First-principles data

## RhZn7 (space group Fm-3m)
r2SCAN meta-GGA results
volume: 14 Å³/atom

## Y2ScN3 (space group P-3m1, #164)
r2SCAN meta-GGA results
volume: 14 Å³/atom

## Y2Ru2O7 pyrochlore
r2SCAN meta-GGA results
volume: 12 Å³/atom

## RbLiBr2 (space group Cmcm, #63)
r2SCAN+rVV10 results
volume: 31 Å³/atom
experiment: volume 31.56 Å³/atom (diffraction)

## Ti5Fe3 (space group Immm, #71)
r2SCAN meta-GGA results
volume: 14 Å³/atom

## D022 VPt3 (space group I4/mmm, #139)
r2SCAN meta-GGA results
volume: 15 Å³/atom
experiment: volume 14.58 Å³/atom (diffraction)

## Ca4AuGa3 (space group Pmm2)
r2SCAN meta-GGA results
volume: 26 Å³/atom

## Zr2S3 (space group C2/m)
DFT (PBEsol) results
volume: 20 Å³/atom

## CoPd7 (space group I4/mmm, #139)
r2SCAN meta-GGA results
volume: 15 Å³/atom

## Cr2Ir2C (space group R-3m, #166)
r2SCAN meta-GGA results
volume: 11 Å³/atom

## Na2CdCl4 (space group Pbam, #55)
r2SCAN+rVV10 results
volume: 23 Å³/atom

## FeCo3Ga4 (space group Im-3m)
r2SCAN meta-GGA results
volume: 12 Å³/atom

## ZrTiCo (space group Imma, #74)
r2SCAN meta-GGA results
volume: 16 Å³/atom

## CrSi2-type NbGe2
r2SCAN meta-GGA results
volume: 16 Å³/atom

## Ruddlesden–Popper Sr3V2O7
r2SCANh results
volume: 12 Å³/atom

## PbAc2I2 (space group R-3m, #166)
r2SCAN+rVV10 results
volume: 44 Å³/atom